Calculated properties

Ag4FCl3 in P4/mmm, +1% biaxial strain in the (110) plane, other dimensions held
functional: GGA-PBE
calculated band gap: 0.64 eV

SrClI in F4̄3m, cubic
functional: GGA-PBE
remark: without LO-TO splitting
highest optical phonon frequency at Γ: 117 cm^-1

Ag₂InGaTe₄ in Fmm2, orthorhombic
functional: LDA
unit-cell parameter a: 8.781 Å
cell length b: 8.806 Å
lattice constant c: 12.62 Å
D_calc: 6.199 g cm⁻³
average distance from each atom to its closest neighbor: 2.669 Å
d_min(In–first shell): 2.809 Å

Sr₂HfNbO₆ in P4/mmm, tetragonal
functional: MACE-MPA-0 (machine-learned potential)
remark: without LO-TO splitting
highest optical phonon frequency at Γ: 689 cm^-1

GaP in R-3m, -0.75% biaxial strain in the (0001) plane
functional: MACE-MPA-0 (machine-learned potential)
atomic volume: 20.4 Å³/atom
expt.: unstrained GaP (F-43m): volume 20.24 Å³/atom (diffraction)

Y₃Sc₂InN₆ in P3m1, trigonal
functional: PET-MAD-S 1.6 (machine-learned potential)
E_form: -1.70 eV per atom

B₃NP₂ in P3m1, trigonal
functional: PET-OMAD-S (machine-learned potential)
lowest optical-branch frequency at the BZ center (negative for an imaginary mode): 133.8 cm^-1

IrPdNi₂Si₄ in Pm, monoclinic, under biaxial strain of +2% in the (010) plane
functional: PET-OMat-S (machine-learned potential)
atomic volume: 13.7 Å³/atom

Hf3ZrO8 in P4/mmm
functional: GGA-PBE
atomic volume: 11.0 Å³/atom

BaPbZr₂O₆ in P4/mmm, tetragonal
functional: GGA-PBEsol
remark: without LO-TO splitting
highest optical phonon frequency at Γ: 738 cm^-1

Na₃AsSe₄ in I4̄3m, cubic
functional: GGA-PBEsol
effective mass of electrons: 0.44 m₀

B2 ZrRu in Pm-3m
functional: LAK
E_form: -0.77 eV per atom
expt.: formation enthalpy -150 kJ/mol (calorimetry)